Computed values

Task: estimate the r2SCAN+rVV10 result for W2Te3 in P-1.
Answer: density 9.36 g/cm³, energy above competing phases 57 meV/atom, cohesive energy 4.91 eV/atom and states at Fermi level 0.47 per eV per atom

Q: What does r2SCAN meta-GGA give for BaO₅Zn₄ in Pmn2₁?
A: The volume is 13.6 Å³ per atom.

Task: estimate the r2SCAN meta-GGA result for Ga2GeWN4 in P3m1.
Answer: density 7.25 g/cm³ and cohesive energy 4.78 eV/atom

Task: estimate the HSE06 hybrid DFT result for Ba₃OSi in Pnma.
Answer: theoretical band gap 0.60 eV
As measured, Ba3OSi (Pnma) has a band gap of 0.62 eV (orthorhombic inverse perovskite, ceramic, 300 K, diffuse reflectance).

Q: What does r2SCAN meta-GGA give for BO₆PdTa in P2/c?
A: The formation energy is -2.06 eV per atom.

Task: estimate the r2SCAN meta-GGA result for Co₄Ni₃Pd in P4/mmm.
Answer: volume 11.3 Å³ per atom

Task: estimate the r2SCAN meta-GGA result for the (1 1 4) surface plane of AlB₂Fe₅ in I4/mcm.
Answer: work function 4.32 eV

Q: What does r2SCAN meta-GGA give for the (1 1 0) surface plane of B₆Mn₂₂Ru in Cm?
A: The surface energy is 1.85 J/m².

Task: estimate the HSE06 without dispersion (on r2SCAN+rVV10's structures) result for scandium thiophosphate (ScPS₄) in P2₁/c (scheme: MBD-FI, parts: chains).
Answer: binding energy of chains in HSE06 without a dispersion term -29 meV/Å

Q: What does r2SCAN+rVV10 give for the (1 0 0) surface plane of AgSbTe in P2/c?
A: The surface energy is 0.34 J/m².

Task: estimate the r2SCAN meta-GGA result for Y5C in P-3m1 (remark: the magnetic order is undecided).
Answer: largest atomic moment 0.42 μB, magnetisation 0.15 T, size of the spin polarisation at Fermi level 6 % and lead of parallel spins over the best other order 1 meV per magnetic atom

Task: estimate the r2SCAN+rVV10 result for RuSTe in Pca2₁.
Answer: formation energy -0.50 eV per atom

Q: What does r2SCAN+rVV10 give for Fr2RaSrBi2 in Pmc21?
A: The density is 6.58 g/cm³.

Q: What does r2SCAN+U give for Cu₂F₈Ni in P2₁?
A: The volume is 10.9 Å³ per atom.

Q: What does r2SCAN meta-GGA give for MnPd₇ in Fm3̄m?
A: The volume is 14.9 Å³ per atom.

Task: estimate the r2SCAN+rVV10 result for La₂O₅Sn in P2₁/c.
Answer: volume 13.8 Å³ per atom

Task: estimate the r2SCAN meta-GGA result for C₂CaCo₂Lu in P4̄m2.
Answer: net magnetic moment 0.00 μB per atom

Q: What does r2SCAN meta-GGA give for Tc2ZnSi3 in P4mm?
A: The shear modulus is 163 GPa and the Young's modulus is 389 GPa.

Q: What does r2SCAN meta-GGA give for Ca₂O₇Os₂ in Fd3̄m?
A: The largest atomic moment is 1.09 μB, the magnetisation is 0.00 T and the lead of parallel spins over the best other order is -222 meV per magnetic atom.

Task: estimate the r2SCAN meta-GGA result for AgPtAuO2 in C2/m.
Answer: formation energy -0.37 eV per atom

Task: estimate the HSE06 hybrid DFT result for CoLi₂O₁₂P₄ in Pnma (remark: the magnetic order is undecided).
Answer: net magnetic moment 0.00 μB per atom

Task: estimate the r2SCAN meta-GGA result for the (0 0 1) surface plane of NbTi₂V in Imm2.
Answer: surface energy 2.10 J/m²

Task: estimate the r2SCAN meta-GGA result for the (2 2 1) surface plane of iron monosilicide (FeSi) in Pm3̄m (ISPIN = 1).
Answer: work function 4.68 eV

Task: estimate the r2SCAN meta-GGA result for Cu₂GeO₆Zr in P1.
Answer: theoretical least direct gap 1.50 eV

Q: What does r2SCAN+U give for Cu₃NiO₄ in P1̄?
A: The density is 6.46 g/cm³ and the energy above competing phases is 31 meV/atom.

Q: What does r2SCAN meta-GGA give for the (3 5 1) surface plane of BiNb₆Sb in Fmmm?
A: The surface energy is 1.41 J/m².

Task: estimate the r2SCAN meta-GGA result for Ba₃InP₄W in P2₁/c.
Answer: density 4.66 g/cm³, energy above competing phases 110 meV/atom and cohesive energy 4.22 eV/atom

Q: What does r2SCAN meta-GGA give for Ga₂IrO₆ in P4₂/mnm?
A: The bulk modulus is 229 GPa.

Task: estimate the r2SCAN+rVV10 result for niobium monofluoride (NbF) in C2/m.
Answer: density 6.74 g/cm³, energy above competing phases 96 meV/atom, cohesive energy 5.86 eV/atom and states at Fermi level 0.23 per eV per atom

Task: estimate the r2SCAN meta-GGA result for Al₈Mn₄Nb in I4/mmm.
Answer: bulk modulus 111 GPa

Task: estimate the r2SCAN+U+rVV10 result for Bi₂FeO₆Pd in P1̄.
Answer: formation energy -1.23 eV per atom

Task: estimate the r2SCAN+U+rVV10 result for Bi₂Ni₂O₅ in P1̄.
Answer: density 8.32 g/cm³ and energy above competing phases 54 meV/atom